| Crystal | Symmetry | Case | Theory | Remark | Debye temperature (elastic) [K] | experimental value |
|---|---|---|---|---|---|---|
| orthorhombic Zr5C4O | Immm | - | DFT (r2SCAN) | - | 699.2 | - |
| orthorhombic NbCo2B4 | Immm | - | DFT-PBEsol | - | 866.2 | - |
| PtCuAl2 | Cmme | - | DFT-PBEsol | - | 392.0 | - |
| hexagonal HfNiGe | P-62m | - | PET-OMat-S (machine-learned potential) | - | 313.3 | - |
| rhombohedral InGaMgS4 | R3m | - | DFT (r2SCAN) | - | 268.6 | - |
| orthorhombic MgGa2SiN4 | Pmm2 | - | DFT (r2SCAN) | - | 704.3 | - |
| Y4AsP2Se | P2/m | - | DFT-PBEsol | - | 394.3 | - |
| tetragonal CrCoPt6 | P4mm | - | DFT-PBEsol | - | 334.0 | - |
| tetragonal GeSi5C6 | P-4m2 | - | GFN1-xTB (tight binding) | - | 906.7 | - |
| cubic MoC | - | - | MACE-MPA-0 (machine-learned potential) | - | 594.5 | MoC (phase not stated): Debye temperature 620 K |
| orthorhombic Hf3Nb3Ir2 | Pmm2 | - | DFT-PBEsol | - | 297.1 | - |
| MnPt2Li | Fm-3m | - | DFT-PBEsol | not the ground state | 297.1 | - |
| orthorhombic CaNiSi2 | Cmcm | - | DFT (r2SCAN) | - | 505.7 | - |
| rhombohedral SrLa2SnO6 | R-3 | - | DFT (r2SCAN) | - | 378.8 | - |
| orthorhombic Ti2Cu7 | Fmmm | at the lattice parameters of Ti2Co7 | DFT-PBEsol | - | 369.5 | - |
| RhBi2 | C2/m | - | DFT-PBEsol | - | 140.0 | - |
| orthorhombic PbTe | Cmcm | - | GFN1-xTB (tight binding) | - | 223.1 | PbTe (Fm-3m): Debye temperature 129 K (from fit of thermal expansion V(T), neutron powder diffraction) |
| monoclinic IrZrTe4 | P2/m | - | r2SCAN+rVV10 | - | 143.6 | - |
| orthorhombic RuAuNi4Si6 | Pmm2 | - | DFT-PBEsol | - | 459.5 | - |
| GaAl2Sb3 | P3m1 | - | DFT-PBEsol | - | 270.5 | - |
| monoclinic ZrWV2C4 | C2/m | - | DFT (r2SCAN) | - | 715.6 | - |
| orthorhombic TiNb3P4 | Pmm2 | - | DFT-PBEsol | - | 529.1 | - |
| monoclinic SrSi4O9 | C2 | - | DFT (r2SCAN) | - | 707.7 | - |
| tetragonal Ba2HgSe2F2 | P-4m2 | - | WC | - | 218.8 | - |
| monoclinic V3W6Mo2 | C2/m | - | DFT-PBEsol | - | 397.1 | - |
| Rh8AgAu | P2/m | - | DFT (r2SCAN) | - | 391.0 | - |
| tetragonal MgSc2Ru | P4/mmm | - | vdW-DF3-opt2 | - | 351.4 | - |
| monoclinic AlBiO3 | C2/m | - | DFT-PBEsol | - | 322.8 | - |
| Hf6Zn4CdSi | Cmmm | - | DFT-PBEsol | - | 251.3 | - |
| TiIrGe | Pnma | - | DFT-PBEsol | - | 363.5 | Debye temperature 399 K (polycrystal, calorimetric, T^3 term of low-temperature specific heat) |
| Nb2TaVGe2 | Immm | on the lattice of Zr2TaVGe2 | DFT-PBEsol | - | 323.6 | - |
| tetragonal TiRu2Ni | P4/mmm | - | DFT-PBEsol | - | 481.2 | - |